Compound & Space group & System & Theory & Remark & Result & observed \\
\hline
beta-lead(IV) oxide & P4$_2$/mnm, no. 136 & - & hybrid DFT (HSE06) & - & calculated energy gap 0.36 eV & optical gap 1.7 eV (β) \\
spinel ZFO & Fd$\bar{3}$m, no. 227 & - & DFT (PBE) & - & calculated E$_g$^dir 0.37 eV & smallest direct gap 2.3 eV (spinel, optical) \\
Ba$_9$SrTi$_{10}$O$_{30}$ & P4, no. 75 & - & PBE0 & - & lattice constant a 8.821 angstrom; c 8.222 angstrom & - \\
C15 NbCr$_2$ & Fd$\bar{3}$m, no. 227 & - & BLYP & - & c$_{33}$ 256 GPa; c$_{44}$ 48.8 GPa; c$_{66}$ 48.8 GPa & - \\
cadmium silicon diphosphide & I$\bar{4}$2d, no. 122 & - & revTPSS & - & lattice constant a 5.703 angstrom; c 10.429 angstrom & a = 5.678, c = 10.423 Å (tetragonal) \\
NaCl-type strontium monoselenide & - & - & RPBE & - & E$_f$ -2.00 eV atom⁻¹ & formation enthalpy -385.8 kJ/mol (298 K) \\
rock-salt europium(II) telluride & - & - & HSE06+D3 & - & G (polycrystalline average) 26.4 GPa; isotropic Young's modulus 65.0 GPa; ν (polycrystalline) 0.229; c$_{11}$ 110 GPa; c$_{12}$ 5.0 GPa; c$_{13}$ 5.0 GPa & C11 93.6 GPa (single crystal, 77.6 K, ultrasonic velocities), C12 6.7 GPa (single crystal, 77.6 K, ultrasonic velocities) \\
strontium tetraborate & Pmn2$_1$, no. 31 & - & vdW-DF-cx & - & lattice constant a 10.715 angstrom; cell length b 4.430 angstrom; c 4.242 angstrom & a = 10.711, b = 4.427, c = 4.235 Å (diffraction, on the paper's own axes) \\
CsYTe$_3$O$_8$ & R$\bar{3}$, no. 148 & geometry: r2SCAN & QSGW & - & calculated E$_g$^dir 6.44 eV & - \\
CrB-type ScSi & Cmcm & - & hybrid DFT (HSE06) & - & lattice constant a 3.996 angstrom; cell length b 9.854 angstrom & a = 3.988, b = 9.882, c = 3.659 Å (powder, experimental cell quoted from ICSD 42946, on the paper's own axes) \\
Hg$_7$InS$_6$Cl$_5$ & P$\bar{1}$, no. 2 & - & HSE06+D3 & - & calculated E$_g$^dir 2.59 eV & - \\
LaAgSb$_2$ & P4/nmm, no. 129 & - & rev-vdW-DF2 & - & lattice constant a 4.419 angstrom; c 10.783 angstrom & a = 4.394, c = 10.868 Å (tetragonal layered, single crystal, 240 K, single-crystal X-ray diffraction) \\
Cs$_2$W$_3$O$_9$(TeO$_3$) & P6$_3$, no. 173 & - & optB86b-vdW & - & lattice constant a 7.366 angstrom; c 12.336 angstrom & a = 7.328, c = 12.408 Å (296 K, diffraction) \\
Bi$_{12}$GeO$_{20}$ & I23, no. 197 & - & r2SCAN+rVV10 & - & calculated E$_g$^dir 3.20 eV & - \\
cubic mercuric telluride & F$\bar{4}$3m, no. 216 & - & r2SCAN+rVV10 & - & c$_{33}$ 52.8 GPa; c$_{44}$ 19.9 GPa; c$_{66}$ 19.9 GPa & C44 22.2 GPa \\
orthorhombic dicalcium germanide & - & - & DFT (r2SCAN) & - & cohesion energy 3.41 eV atom⁻¹ & - \\
CaTe2O5 & P21/c & - & PBE0 & - & calculated E$_g$^dir 5.70 eV & - \\
zircon-type scandium orthophosphate & I4$_1$/amd, no. 141 & - & DFT (r2SCAN) & without LO-TO splitting & highest optical phonon frequency at Γ 1081 cm^-1 & - \\
rhombohedral tetracesium lead hexabromide & - & structure relaxed with r2SCAN+rVV10 & hybrid DFT (HSE06) & - & calculated energy gap 4.73 eV & optical gap 3.6 eV (powder, 295 K, diffuse reflectance) \\
Rb(H$_2$SeO$_3$)(HSeO$_3$) & P2$_1$2$_1$2$_1$, no. 19 & - & BLYP & - & atomic volume 16.4 Å3/atom & volume 13.74 Å³/atom (diffraction) \\
Na$_2$Ti$_2$As$_2$O & I4/mmm, no. 139 & - & BLYP & - & atomic volume 18.9 Å3/atom & - \\
monoclinic cadmium metasilicate & - & - & DFT (r2SCAN) & - & atomic volume 12.7 Å3/atom & volume 12.62 Å³/atom (293 K, diffraction) \\
dysprosium ferrite orthoferrite & - & - & DFT (PBEsol) & - & atomic volume 10.9 Å3/atom & volume 11.31 Å³/atom (293 K, diffraction) \\
thallous oxide & R$\bar{3}$m, no. 166 & - & BEEF-vdW & - & lattice constant a 3.680 angstrom; c 40.557 angstrom & a = 3.516, c = 37.84 Å (diffraction) \\
Sn$_4$As$_3$ & R$\bar{3}$m, no. 166 & - & PBE+D3 & - & lattice constant a 4.093 angstrom; c 35.957 angstrom & a = 4.09, c = 36.06 Å (laitakarite type) \\
GdCd4O(BO3)3 & Cm & - & BLYP & - & atomic volume 12.9 Å3/atom & volume 12.04 Å³/atom (293 K, diffraction) \\
perovskite potassium magnesium trifluoride & Pm$\bar{3}$m, no. 221 & - & optB88-vdW & - & E$_f$ -3.56 eV atom⁻¹ & - \\
MgCu2 & Fd-3m & - & r2SCAN+rVV10 & - & lattice constant a 6.933 angstrom & a = 7.04 Å (Cu2Mg type (C15)) \\
ErPdSb & F-43m & - & revPBE+D3 & - & lattice constant a 6.448 angstrom & a = 6.472 Å (single crystal, single-crystal X-ray diffraction) \\
monoclinic CuF2 & P21/c & - & BLYP & - & E$_f$ -1.64 eV atom⁻¹ & formation enthalpy -542.7 kJ/mol (298 K) \\
diamond (carbon) & - & - & revTPSS & - & ω$_{TO}$(Γ) 1301 cm^-1; zone-center LO phonon frequency 1301 cm^-1 & zone-centre TO phonon 1332 cm⁻¹ (diamond, first-order Raman shift), zone-centre LO phonon 39.9 THz (diamond, 300 K, TO and LO degenerate at zone centre, Raman spectroscopy) \\
CeIr2 & Fd-3m & - & OFR2 & - & spin magnetic moment of Ce 0.00 μB & - \\